When AsCV3 (Cmcm, no. 63) is calculated with DFT (r2SCAN), the volume is 12 Å³/atom. Experiment gives AsCV3 (Cmcm) a volume of 12.21 Å³/atom (diffraction).

When Y4AsS2 (Cmcm) is calculated with DFT (r2SCAN), the volume is 24 Å³/atom.

We ran hybrid DFT (HSE06) on GaVO4 (gallium vanadium oxide) (Cmcm, no. 63) and found that its volume is 12 Å³/atom.

We ran DFT (r2SCAN) on NiCu7 intermetallic (Fm-3m, no. 225) and found that its volume is 11 Å³/atom.

When Sr2FeAlPO3 (P4/nmm) is calculated with DFT (r2SCAN), the volume is 14 Å³/atom.

When CuAu-ordered GaSb0.5As0.5 (P-4m2, no. 115) is calculated with HSEsol, the volume is 25 Å³/atom.

When CdLi2SiTe4 (I-42m, no. 121) is calculated with DFT (r2SCAN), the volume is 31 Å³/atom.

We ran hybrid DFT (HSE06) on ordered Ba0.5Ca0.5ZrO3 (I4mm, no. 107) and found that its volume is 14 Å³/atom.

We ran DFT (r2SCAN) on TiMoB2 (Amm2) and found that its volume is 10 Å³/atom.

We ran r2SCAN+rVV10 on ordered Tl3Te1.5S0.5 (C2/m, no. 12) and found that its volume is 32 Å³/atom.

We ran DFT (r2SCAN) on monoclinic Cr3Te4 and found that its volume is 25 Å³/atom.

We ran hybrid DFT (HSE06) on AcGaO3 (Pm-3m) and found that its volume is 12 Å³/atom.